Computed values

mBEEF gives Ta5Fe [P4/mmm] (+1.2% biaxial strain in the (100) plane) a net magnetization of 0.10 μ_B/atom.

HSE06 gives MnFeAl [P4/nmm] a net magnetization of 2.24 μ_B/atom.

Experimentally, FePd3 (Pm-3m) has a saturation moment per atom of 1 μB (Cu3Au type, approximate value). HSEsol gives L12 FePd3 a net magnetization of 1.15 μ_B/atom.

MS-PBEl gives Mn2Fe2InGa3 [Fmmm] (remark: not the ground state) a net magnetization of 1.21 μ_B/atom.

LDA gives full-Heusler ZrNi2Sn (cell parameters taken from NbNi2Sn) a net magnetization of 0.00 μ_B/atom.

LDA+SOC predicts that Hf2TiMnAl3 [P6mm] has a net magnetization of 0.19 μ_B/atom.

LDA gives ordered Zr0.5Ti0.5Fe2 [F-43m] (remark: doubtful) a net magnetization of 0.95 μ_B/atom.

r²SCAN gives ZrTiZn4 [F-43m] (+1.5% biaxial strain in the (001) plane) a net magnetization of 0.43 μ_B/atom.

LDA (VWN) gives MoFe4 [Fmmm] a net magnetization of 1.71 μ_B/atom.

LAK predicts that NiSnF6 [R-3] (uniaxial strain ε = -3% along [0001]) has a net magnetization of 0.25 μ_B/atom.

SCAN predicts that RhCu3 [Pmmm] (cell parameters taken from AuCu3) has a net magnetization of 0.18 μ_B/atom.

rVV10 predicts that NiRe2O8 [P-3m1] (+1% (0001) biaxial strain) has a net magnetization of 0.18 μ_B/atom.

PBEsol gives NiPt2Cu [Pmmm] a net magnetization of 0.33 μ_B/atom.

r²SCAN predicts that RbCrS2 [R3m] (-2% (10-10) biaxial strain) has a net magnetization of 0.75 μ_B/atom.

r²SCAN predicts that MoCo4Al3 [P4/mmm] has a net magnetization of 0.39 μ_B/atom.

optB86b-vdW predicts that beta-TiBr3 has a net magnetization of 0.05 μ_B/atom.

SCAN predicts that FeCoNi2 [P4/mmm] (+1% (001) biaxial strain) has a net magnetization of 1.49 μ_B/atom.

PBE0 predicts that VInF3 [Pm-3m] (-2% (111) biaxial strain) has a net magnetization of 0.00 μ_B/atom.

Experimentally, unstrained SrRuO3 (orthorhombic perovskite, Pnma) has a saturation moment per atom of 0.32 μB (single crystal, magnetization). HSE06 predicts that SrRuO3 [I4/mcm] (uniaxial strain ε = -2% along [001]) has a net magnetization of 0.40 μ_B/atom.

r2SCANh predicts that GdSiO [C2/m] (-2% uniaxial strain along [11-20]) has a net magnetization of 0.00 μ_B/atom.

SOGGA predicts that VZr2 [P6/mmm] has a net magnetization of 0.40 μ_B/atom.

LDA+SOC gives BaMnGe [P4/nmm] a net magnetization of 0.74 μ_B/atom.

PBEsol gives ZrCoNiSi2 [I-4m2] (under uniaxial strain of +2% in the [001] direction, other dimensions fixed) a net magnetization of 0.10 μ_B/atom.

HSE06 gives L12 CrNi3 [Pm-3m] a net magnetization of 1.31 μ_B/atom.

PBEsol+SOC gives MnVCo6Ga4 [C2/m] a net magnetization of 0.52 μ_B/atom.

When VPt3 (Pm-3m) is measured, the saturation moment per atom is 0.025 μB (4.2 K, high-field magnetization to 150 kOe). PBEsol predicts that Cu3Au-type VPt3 (remark: doubtful) has a net magnetization of 0.31 μ_B/atom.

As measured, unstrained MnGaGe (P4/nmm) has a saturation moment per atom of 0.5533 μB (4.2 K, saturation magnetization). GAM predicts that MnGaGe [P4/nmm] (shear strain of +2.25% between the [110] and [001] directions) has a net magnetization of 1.05 μ_B/atom.

TM gives TlCoCl3 [P63/mmc] (-0.8% biaxial strain in the (10-10) plane) a net magnetization of 0.58 μ_B/atom.

r²SCAN gives Nb2FeMn [Fm-3m] a net magnetization of 0.31 μ_B/atom.

PBEsol predicts that Fe2Pt3Mn [C2/m] (remark: not the ground state) has a net magnetization of 1.68 μ_B/atom.

r²SCAN gives MnIrCoSi [F-43m] (at 12 GPa) a net magnetization of 1.25 μ_B/atom.

r²SCAN gives CaMnSi2O6 [R-3] a net magnetization of 0.50 μ_B/atom.